Calculated properties

## tetragonal WNa3O4Cl (space group P4/nmm, No. 129)
PBE results
unit-cell edge length a: 7.603 Å
c-axis lattice parameter: 5.408 Å
expt.: a = 7.518, c = 5.36 Å (293 K, diffraction)

## lithiophilite (MnLiPO4)
RPBE results
ΔHf: -1.99 eV atom⁻¹

## spinel Cr2CoO4
BLYP results
V/N: 10.8 Å³ per atom
expt.: volume = 10.34 Å³/atom (diffraction)

## monoclinic Hg3Tl2Se4 (space group C2/c, No. 15)
vdW-DF3-opt2 results
unit-cell edge length a: 12.064 Å
cell length b: 7.028 Å
c-axis lattice parameter: 13.334 Å
β: 116.79 deg

## B2 PtSc
r2SCAN+D3 results
unit-cell edge length a: 3.266 Å
expt.: a = 3.27 Å (CsCl type)

## chalcopyrite CdGeP2 (space group I-42d)
AM05 results
V/N: 22.2 Å³ per atom
expt.: volume = 22.15 Å³/atom (diffraction)

## hexagonal Al3Ni2Ce (space group P6/mmm, No. 191)
revTPSS results
V/N: 15.8 Å³ per atom

## NaCl
B3LYP results
incompressibility: 24 GPa
expt.: bulk modulus = 24 GPa (NaCl structure, 298 K, adiabatic)

## CeMoO4Cl (space group Pc)
PBE results
V/N: 16.1 Å³ per atom
expt.: volume = 15.71 Å³/atom (297 K, diffraction)

## monoclinic MnCoNiLi3O6 (space group C2, No. 5)
r2SCAN+rVV10 results
ΔHf: -1.94 eV atom⁻¹

## B2 ScIr (space group Pm-3m)
MS2 results
ΔHf: -0.97 eV atom⁻¹
expt.: formation enthalpy = -0.93 eV per atom (give or take 0.031, by direct synthesis calorimetry)

## beta-FeSO4
optB86b-vdW results
calculated energy gap: 0.22 eV

## orthorhombic VCuLiO4
PBE+D3 results
ΔHf: -1.82 eV atom⁻¹

## Ta3N5 (space group Cmcm)
r2SCAN-L results
unit-cell edge length a: 3.886 Å
cell length b: 10.293 Å
c-axis lattice parameter: 10.322 Å
expt.: a = 3.886, b = 10.212, c = 10.262 Å (diffraction, on the paper's own axes)

## rock-salt RbF (space group Fm-3m)
HSE06 results
incompressibility: 27 GPa
expt.: bulk modulus = 26.68 GPa (rocksalt, 298 K, isothermal, from compiled elastic constants)

## bütschliite K2CaC2O6
optB86b-vdW results
calculated minimum direct band gap: 4.51 eV

## CsCl-type CsBr (space group Pm-3m, No. 221), based on the r²SCAN-rVV10 crystal structure
G0W0 and the Bethe-Salpeter equation, for the lowest exciton, which may be dark or indirect results
calculated optical band gap: 6.77 eV
expt.: band gap = 7.3 eV

## D019 CdMg3
optB88-vdW results
ΔHf: -0.08 eV atom⁻¹
expt.: formation enthalpy = -22.6 kJ/mol for CdMg3 (298 K)

## orthorhombic Ho2Ba3P4S16 (space group Pbcn, No. 60)
r2SCAN+D4 results
unit-cell edge length a: 19.125 Å
cell length b: 10.257 Å
c-axis lattice parameter: 12.601 Å
expt.: a = 19.088, b = 10.248, c = 12.565 Å (293 K, diffraction, on the paper's own axes)

## orthorhombic W2BiEuO9 (space group Pnma, No. 62)
PBEsol results
ΔHf: -2.24 eV atom⁻¹

## KTaO3 (space group Pm-3m)
revTPSS results
longitudinal velocity of sound: 7.32 km/s
vT: 4.31 km/s
Debye temp.: 602 K
expt.: Debye temperature = 594 K (cubic perovskite, from elastic constants)

## orthorhombic HfSrO3 (space group Pnma, No. 62)
LDA results
unit-cell edge length a: 5.728 Å
cell length b: 8.048 Å
c-axis lattice parameter: 5.682 Å
expt.: a = 4.069 Å (perovskite, pseudocubic cell, on the paper's own axes)

## monoclinic Cr5TlSe8 (space group C2/m, No. 12)
B3LYP results
calculated minimum direct band gap: 1.48 eV

## YAG (Al5Y3O12)
r2SCAN0 results
calculated energy gap: 7.39 eV
expt.: optical gap = 6.2 eV (garnet, approximate, ultraviolet absorption)